DFT results

Within SCAN, InLiO2 in P63/mmc is found to have a volume per atom of 13 Å³ per atom.
Mo13Nb3 in Amm2 was studied in DFT-PBEsol, where its volume per atom equals 16 Å³ per atom.
GdCoAl2 in Cmmm was studied in DFT-PBEsol, where its volume per atom equals 18 Å³ per atom.
RuCs2Cl2Br4 in I4/mmm was studied in SevenNet-0 (machine-learned potential) (remark: doubtful: it relaxed to a cell whose proportions differ from the given one's by over 8%), where its volume per atom equals 36 Å³ per atom.
Within GFN1-xTB (tight binding), Ti3C2N in Immm (under an applied pressure of 3 GPa) is found to have a volume per atom of 10 Å³ per atom.
Cu4Y2As5 in I4/mmm (under uniaxial strain of +1.6% in the [110] direction) was studied in PET-MAD-S 1.6 (machine-learned potential), where its volume per atom equals 18 Å³ per atom.
Experimentally, TaSe2 (P63/mmc) at ambient pressure has a volume of 21.67 Å³/atom (diffraction). TaSe2 in R3m (at 6 GPa) was studied in BEEF-vdW, where its volume per atom equals 21 Å³ per atom.
ordered InAs0.875Sb0.125 in P-4m2 (ε_biax = +3.6% in the (001) plane) was studied in r2SCAN+D3(BJ)-ATM, where its volume per atom equals 30 Å³ per atom.
ZnMg2BN3 in I4/mmm was studied in DFT-PBEsol, where its volume per atom equals 10 Å³ per atom.
Co4FeW3 in I4/mmm was studied in MACE-MPA-0 (machine-learned potential), where its volume per atom equals 12 Å³ per atom.
CuPd2V in Fmmm was studied in MACE-MPA-0 (machine-learned potential), where its volume per atom equals 14 Å³ per atom.
Within DFT (r2SCAN), InPt6Pd2 in Imm2 (ε_biax = +2.25% in the (100) plane) is found to have a volume per atom of 16 Å³ per atom.